Ba$_3$SrCuO$_5$ (Cmcm, #63) by r2SCAN => decomposition energy ΔE$_d$ (compound minus competing phases) 40 meV/atom
KV$_3$O$_6$(SeO$_3$)$_2$ (P6$_3$, #173) by r²SCAN+rVV10 => ρ$_{calc}$ 3.71 g/cc, decomposition energy ΔE$_d$ (compound minus competing phases) -13 meV/atom, cohesive energy (E$_{coh}$) 5.05 eV atom⁻¹
Li$_2$BeAlH$_6$ (P$\bar{3}$, #147) by r2SCAN => magnetization M 0.00 μ_B/atom
MgCrF$_4$ (Cc, #9) by r²SCAN+U => cell volume per atom 11.8 Å³/atom
LaMn$_6$GaSn$_5$ (R3m, #160) by r2SCAN => cell volume per atom 20.5 Å³/atom
KBaCo$_2$O$_4$ (I$\bar{4}$, #82) by HSE06 => ρ$_{calc}$ 4.89 g/cc, decomposition energy ΔE$_d$ (compound minus competing phases) 47 meV/atom
K2CaPdF6 (R-3) by r2SCAN => ρ$_{calc}$ 3.51 g/cc, decomposition energy ΔE$_d$ (compound minus competing phases) 45 meV/atom, cohesive energy (E$_{coh}$) 4.21 eV atom⁻¹
ordered Cs$_{0.5}$Rb$_{0.5}$SCN (P1, #1) by r²SCAN, from the elastic constants => v$_L$ (polycrystal) 2.63 km/s, S-wave velocity V$_S$ of the polycrystalline aggregate 1.40 km/s, Debye characteristic temperature from elastic data 149 K
YBeO$_2$F (Cmcm, #63) by HSE06 => calculated VBM–CBM gap 6.86 eV
orthorhombic Cu1 Na2 Ta1 Te4 (No. 23) by r²SCAN+rVV10 => ρ$_{calc}$ 5.49 g/cc, decomposition energy ΔE$_d$ (compound minus competing phases) 110 meV/atom, cohesive energy (E$_{coh}$) 3.61 eV atom⁻¹
bcc elemental rubidium by r2SCAN => cell volume per atom 94.9 Å³/atom [observed: volume 88.14 Å³/atom (77 K, diffraction)]
K$_3$BeH$_5$ (Pnma, #62) by DD-RSH-CAM => calculated E$_g$^dir − E$_g$ (DD-RSH-CAM) 0.00 eV